compound & space group & system & method & remark & calculated band gap Eg [eV] & observed \\
\hline
omeiite (OsAs2) & Pnnm & on the r2SCAN structure & G0W0 from r²SCAN, plus r²SCAN's shift by spin-orbit coupling & - & 0.9 & optical gap = 0.9 eV (298 K, approximate, diffuse reflectance) \\
KAsSe₂ & Cc & - & AM05 & - & 1.7 & - \\
IrSe2 & Pnma & - & HSEsol & - & 0.8 & optical gap = 1.0 eV (orthorhombic, polycrystal, p-type, approximate value) \\
α-Li2IrO3 & C2/m & - & B3LYP & - & 2.0 & band gap = 0.34 eV (optical conductivity onset) \\
RbSb & P212121 & on the r2SCAN+rVV10 structure & B3LYP & - & 1.5 & band gap = 0.88 eV \\
ZrGeTe₄ & Cmc2₁ & - & MS2 & - & 0.4 & band gap = 0.5 eV (photoresponse onset) \\
Tl₂Hg₃Te₄ & C2/c & at the r2SCAN+rVV10 geometry & G0W0 from r²SCAN, plus r²SCAN's shift by spin-orbit coupling & - & 1.3 & optical gap = 0.9 eV (at an unstated temperature) \\
orthorhombic NdFeO₃ & - & - & DFT (PBEsol) & 4f levels left out & 0.5 & optical gap = 2.06 eV (orthorhombic) \\
mullite-type Bi₂Ga₄O₉ & - & - & HSE06, corrected for spin-orbit coupling & - & 4.2 & band gap = 2.75 eV (powder) \\
CaZn₂P₂ & P3̄m1 & based on the r2SCAN crystal structure & HLE17 & - & 1.5 & - \\
CsErZnTe₃ & Cmcm & at the r2SCAN+rVV10 geometry & hybrid DFT (HSE06) & 4f levels left out & 2.0 & band gap = 2.12 eV (orthorhombic, approximate) \\
Li₃BO₃ & P2₁/c & - & HSE06+D3 & - & 7.6 & - \\
pyrite-type MnS₂ & - & - & SCAN & - & 1.1 & band gap = 2.0 eV (approximate value quoted from Zhou et al.) \\
NaAsS₂ & P2₁/c & based on the r2SCAN crystal structure & PBE0 & - & 2.7 & band gap = 2.23 eV \\
cubic BAs & - & - & hybrid DFT (HSE06) & - & 1.8 & band gap = 1.83 eV (zincblende, single crystal, UV-Vis transmission) \\
2H-SnS₂ & P3̄m1 & - & HSEsol & - & 2.4 & band gap = 2.22 eV (single crystal, n-type, grown by chlorine vapor transport) \\
CuN₃ & I4₁/a & - & hybrid DFT (HSE06) & - & 3.4 & band gap = 4.17 eV \\
FeOCl & Pmmn & - & HSE06+D3 & - & 3.2 & band gap = 1.9 eV \\
tetragonal TlInTe₂ & I4/mcm & - & HSE06, corrected for spin-orbit coupling & - & 1.0 & band gap = 0.86 eV (indirect) \\
orthorhombic Ca₂Ge & - & based on the r2SCAN crystal structure & G0W0 from r²SCAN & - & 1.1 & - \\
diopside (CaMgSi₂O₆) & - & - & PBE+D3 & - & 5.2 & - \\
InCl3 & C2/m & - & MS2 & - & 4.1 & - \\
CsCeCdSe₃ & Cmcm & - & revTPSS & - & 0.4 & band gap = 2.4 eV (orthorhombic) \\
BaSn₂S₅ & Pccn & - & r²SCAN0 & - & 3.6 & BaSn2S5 (orthorhombic): band gap = 2.35 eV (single crystal, approximate value) \\
CsCl-type TlCl & - & - & rev-vdW-DF2 & - & 2.0 & band gap = 3.2 eV (single crystal, luminescence excitation spectra) \\
PbBi₂S₄ & Pnma & - & AM05 & it relaxed far from the starting structure & 1.0 & - \\
CsCl-type CsI & - & at the r2SCAN+rVV10 geometry & PBEsol with ACBN0's U's & - & 5.5 & band gap = 6.2 eV \\
SbO2 & Pna21 & - & HSE06+D3 & - & 3.5 & band gap = 3.26 eV (powder, UV-vis absorption at room temperature) \\
chalcopyrite AgAlSe2 & I-42d & on the r2SCAN structure & r²SCANh & - & 2.4 & band gap = 2.55 eV (chalcopyrite) \\
Pb₃(B₃O₇)(NO₃) & Pnma & based on the r2SCAN crystal structure & G0W0 from r²SCAN & - & 5.9 & - \\
LaVI5O16 & P21/c & on the r2SCAN structure & PBE0 & - & 4.4 & - \\
spinel ZnCr₂O₄ & - & r2SCAN+U relaxed structure & CAM-B3LYP & - & 8.1 & - \\